When AuTi2H2 in I4/mmm is calculated with r²SCAN+rVV10, the formation energy is -0.5 eV/atom.
We ran LDA on 1T-molybdenum(IV) telluride (remark: doubtful: it includes the strain energy of another functional's geometry) and found that its formation energy is -0.1 eV/atom. When MoTe2 (P21/m) is measured, the formation enthalpy is -84 kJ/mol (powder, 298.15 K, quoted from O'Hare and Hope).
When Ga2Al2N3As in Pmm2 is calculated with HSE (remark: doubtful: it includes the strain energy of another functional's geometry), the formation energy is -0.7 eV/atom.
When RuK2O2Cl4 in I4/mmm is calculated with MACE-MPA-0 (machine-learned potential), the formation energy is -1.3 eV/atom.
When ZnAg2GeS3Te in Cm is calculated with WC (remark: doubtful: it includes the strain energy of another functional's geometry), the formation energy is -0.3 eV/atom.
When Ag2KRbSe2 in P-3m1 is calculated with GGA-PBEsol, the formation energy is -0.7 eV/atom.
We ran GGA-PBEsol on PdAgAl2 in P4/mmm and found that its formation energy is -0.5 eV/atom.
When MoB3 (molybdenum triboride) in R-3m is calculated with GGA-PBEsol, the formation energy is -0.3 eV/atom.
We ran PET-OMAD-S+D3(BJ) (machine-learned potential) on Rh4As4SeS3 in R3 and found that its formation energy is -0.7 eV/atom.
When NbKSe2 in P63/mmc is calculated with r²SCAN, the formation energy is -1.2 eV/atom.
When In2Ca2SrAs4 in C2/m is calculated with SOGGA11, the formation energy is -0.9 eV/atom.
When GaLuAg2Se4 in I-4 is calculated with PET-MAD-S 1.6 (machine-learned potential), the formation energy is -0.8 eV/atom.
When IrPTe in P213 is calculated with PET-OMat-S (machine-learned potential), the formation energy is -0.5 eV/atom.
We ran HSE on SnAuPd in F-43m and found that its formation energy is -0.2 eV/atom.
When SnHfSi2O8 in P2/m is calculated with r²SCAN+rVV10, the formation energy is -2.8 eV/atom.
When Cd3S2Te in P63mc is calculated with LDA (remark: doubtful: it includes the strain energy of another functional's geometry), the formation energy is -0.5 eV/atom.
We ran r²SCAN on SnGe3Se2Te2 in Cm and found that its formation energy is -0.1 eV/atom.
When Nb3Si2 in P4/mbm is calculated with rMS-RPBEl, the formation energy is -0.7 eV/atom.
We ran r²SCAN-L on AlZn7 in Fm-3m and found that its formation energy is 0.0 eV/atom.
We ran r²SCAN on SnZrHfS6 in P312 (remark: doubtful: it includes the strain energy of another functional's geometry) and found that its formation energy is -1.3 eV/atom.
When Au2Ag3 in R-3m is calculated with LDA, the formation energy is 0.0 eV/atom.
We ran vdW-DF3-opt1 on Ba2AuSb in P4/mmm and found that its formation energy is -0.9 eV/atom.
When ZnCuNiSr in R3m is calculated with PET-OMat-S (machine-learned potential), the formation energy is -0.2 eV/atom.
We ran MACE-MPA-0 (machine-learned potential) on PtIrRuV in Pmmm and found that its formation energy is -0.4 eV/atom.